TiSrO₃ in R3m; SCAN; calculated band gap: 2.6 eV [measured: TiSrO3 (Pm-3m): band gap = 3.2 eV (powder, photoelectrochemical photocurrent spectrum)]
SnSi₂Ge₃ in Imm2, ε_[001] = -0.5%, uniaxial; optB88-vdW (remark: doubtful: the gap is so narrow that the bands may be crossed or inverted); calculated band gap: 0.1 eV
Rb₄HCl₃ in P4/mmm, biaxial ε_∥ = -1.5%, (100) plane; PBEsol; calculated band gap: 3.2 eV
Ti₃Lu₄O₁₂ in R3̄, biaxial ε_∥ = -2%, (0001) plane; PBE0; calculated band gap: 5.4 eV
WS₂ in P6₃/mmc, biaxial ε_∥ = +3%, (0001) plane; HSE06; calculated band gap: 1.2 eV [measured: unstrained WS2 (P63/mmc): band gap = 1.38 eV]
ε-FeSi in P213, -1% uniaxial strain along [001]; GW (G₀W₀@PBE) (remark: doubtful: the k-points may have missed a band edge, or a crossing of bands); calculated band gap: 0.2 eV [measured: unstrained FeSi (B20, P213): band gap = 0.05 eV (at low temperature, approximate)]
CdZnS2 in P3m1, P3m1 order with 12% unlike pairs; HSE06@PBE; calculated band gap: 2.2 eV
BaGeF₄ in P4/nmm; HSE06@PBE; calculated band gap: 5.2 eV
Nb₂Ta₂AsP₃ in C2, ε_[100] = +1%, uniaxial; PBE; calculated band gap: 0.0 eV
tetragonal Mo₂N, biaxial ε_∥ = +2.4%, (001) plane; PBE; calculated band gap: 0.0 eV [measured: unstrained Mo2N (phase not stated): band gap = 0 eV (a metal, no gap)]
Co₆HfGe₆ in P6/mmm, +2% axial strain along [112̄0] at fixed cross-section; PBE; calculated band gap: 0.0 eV
CsRbZrCl6 in F-43m; HSE06@PBE; calculated band gap: 5.4 eV